Calculated properties

Calculations on D022 Al3Mo (under uniaxial strain of +0.8% in the [110] direction) with PBE yield an average DOS within approximately ±0.2 eV of the Fermi level of 0.802 states/eV per atom, a mean magnitude of the group velocity on the Fermi surface of 2.914 10⁵ m/s, a strain energy Es of 0.846 meV per atom and a tension-positive uniaxial stress of 2.109 GPa.
With PBE, we obtain for hexagonal ordered CdSe0.5Te0.5 (space group P-6m2, hexagonal) a calculated bandgap energy of 0.0 eV.
With HSE06@PBE, we obtain for trigonal Ga3PAs2 (space group P3m1, trigonal) (P3m1 configuration, 17% heteroatomic pairs) a calculated bandgap energy of 1.4 eV.
Calculations on hexagonal WSiC2 (space group P63mc, hexagonal) ((10-10)-plane biaxial strain: -3.6%) with r²SCAN+rVV10 yield an average DOS within approximately ±0.2 eV of the Fermi level of 0.407 states/eV per atom.
Calculations on rhombohedral HfSiC2 (space group R3m, rhombohedral) with PBE (remark: doubtful: it includes the strain energy of another functional's geometry) yield a heat of formation of -0.1 eV/atom.
Calculations on Nb4VC2N3 (space group Cm) with PET-OMat-S (machine-learned potential) yield a bulk modulus of 265 GPa.
With PET-MAD-S 1.6 (machine-learned potential), we obtain for trigonal CdPb2S3 (space group P-3m1, trigonal) an elastic stiffness constant C44 of 35.63 GPa.
Calculations on AgInPCl (space group P3m1) (+1.5% biaxial strain in the (10-10) plane) with PBE yield a V/N of 28 Å³/atom.
Calculations on orthorhombic ordered In0.5Ga0.5Se0.25Te0.75 (space group Fmm2, orthorhombic) with SevenNet-l3i5 (machine-learned potential) yield a lowest q = 0 optical phonon frequency ν_opt (minus sign if imaginary) of -25.12 cm⁻¹.
Calculations on orthorhombic TiSrO3 (space group Amm2, orthorhombic) with PBE yield a density ρ of 4.940 g/cm³, an average nearest-neighbor distance ⟨dNN⟩ of 2.065 Å, a cell length a of 3.932 Å, a lattice parameter b of 5.592 Å, a lattice parameter c of 5.610 Å and a shortest interatomic distance involving Ti of 1.890 Å. As measured, TiSrO3 (cubic, Pm-3m) has a density of 5.11 g/cm³.
Calculations on triclinic MnCuO2 (space group P-1, triclinic) (keeping the NaMnO2 lattice) with r2SCAN yield a magnetization M of 0.0 μB per atom.
Calculations on a two-dimensional structure of WS2 with Stillinger-Weber (force field) (remark: without LO-TO splitting) yield a highest optical phonon frequency at Γ of 486 cm⁻¹.
Calculations on orthorhombic NbMg2O4 (space group Imma, orthorhombic) with MACE-MPA-0 (machine-learned potential) (remark: without LO-TO splitting) yield a highest optical phonon frequency at Γ of 628 cm⁻¹.
With r2SCAN, we obtain for B1 YSe an average DOS within approximately ±0.2 eV of the Fermi level of 0.484 states/eV per atom and a mean magnitude of the group velocity on the Fermi surface of 8.762 10⁵ m/s.
Calculations on tetragonal WS3 (space group P4/nmm, tetragonal) with PET-OMAD-S (machine-learned potential) (remark: doubtful: it relaxed to a cell whose proportions differ from the given one's by over 8%; without LO-TO splitting) yield a highest optical phonon frequency at Γ of 539 cm⁻¹.
Calculations on rock-salt AgCl (space group Fm-3m) (+1.5% shear strain between [001] and [110]) with MACE-MPA-0 (machine-learned potential) yield a strain energy Es of 0.094 meV per atom and a τ of 0.090 GPa.
With LDA+U, we obtain for rhombohedral Ti2MnCdO6 (space group R3, rhombohedral) ((0001)-plane biaxial strain: +0.75%) a largest local spin magnetic moment μ_spin of 4.570 μ_B.
Calculations on cubic CdTe (under uniaxial strain of -1.5% in the [111] direction) with PBE (remark: without LO-TO splitting) yield a highest optical phonon frequency at Γ of 133 cm⁻¹. Experimentally, unstrained CdTe (F-43m) has a highest zone-centre phonon of 141 cm⁻¹ (Raman scattering).
With PBEsol, we obtain for ZrTaHf2N4 (space group R-3m) (on the lattice of ZrTaNb2N4) an average DOS within approximately ±0.2 eV of the Fermi level of 0.337 states/eV per atom.
With PBEsol, we obtain for monoclinic Re2TiTa (space group P2/m, monoclinic) ((001)-plane biaxial strain: -1.5%) a V/N of 15 Å³/atom.
With PBEsol+D3, we obtain for trigonal Zn2CdTe3 (space group P3m1, trigonal) (under uniaxial strain of -1% in the [1-100] direction) a calculated smallest direct gap of 0.595 eV.
Calculations on monoclinic Fe2BiSbO6 (space group Cm, monoclinic) ((100)-plane biaxial strain: -1%) with SevenNet-0 (machine-learned potential) yield a V/N of 14 Å³/atom.
With r2SCAN, we obtain for rock-salt ZnS (space group Fm-3m, cubic) (remark: doubtful: the gap is so narrow that the bands may be crossed or inverted) a calculated smallest direct gap of 2.775 eV. Experimentally, ZnS (zincblende, F-43m) has a band gap of 3.66 eV (300 K, direct).
With LDA, we obtain for Sr2TiFeO6 (space group Fm-3m) (on the lattice of Sr2HfFeO6) an average DOS within approximately ±0.2 eV of the Fermi level of 0.298 states/eV per atom, a degree of spin polarisation around EF of 10.16 % and a largest local spin magnetic moment μ_spin of 2.947 μ_B.
With r²SCAN+rVV10, we obtain for MoReS2Se2 (space group P-6m2) an average DOS within approximately ±0.2 eV of the Fermi level of 0.464 states/eV per atom.
Calculations on rock-salt AgF (space group Fm-3m) with optB88-vdW yield a V/N of 15 Å³/atom. In the lab, AgF (Fm-3m) shows a volume of 14.89 Å³/atom (diffraction).
Calculations on a two-dimensional structure of AlCuAsI (under an in-plane biaxial strain of +2.4%) with PET-OMat-S (machine-learned potential) yield a strain energy Es of 7.035 meV per atom and an average in-plane stress σ2D (+ tensile, − compressive) of 1.285 N/m.
Calculations on tetragonal ordered In0.5Al0.5N (space group I-42d, tetragonal) ((001)-plane biaxial strain: +3.6%) with PBEsol (remark: doubtful) yield a static relative permittivity of 12.
Calculations on rock-salt KCl with PBE yield a static relative permittivity of 5. In experiments on it, the static permittivity is 4.68 (face-centered cubic, at 1 MHz).
With RPBE, we obtain for hexagonal AgSnCu2 (space group P-6m2, hexagonal) an average DOS within approximately ±0.2 eV of the Fermi level of 0.449 states/eV per atom and a mean magnitude of the group velocity on the Fermi surface of 8.556 10⁵ m/s.
Calculations on antifluorite Rb2S (space group Fm-3m) (-2% biaxial strain in the (001) plane) with r2SCAN (remark: without LO-TO splitting) yield a highest optical phonon frequency at Γ of 157 cm⁻¹.
Calculations on ZrTaC2 (space group P2/m) with MACE-MPA-0 (machine-learned potential) yield a heat of formation of -0.8 eV/atom.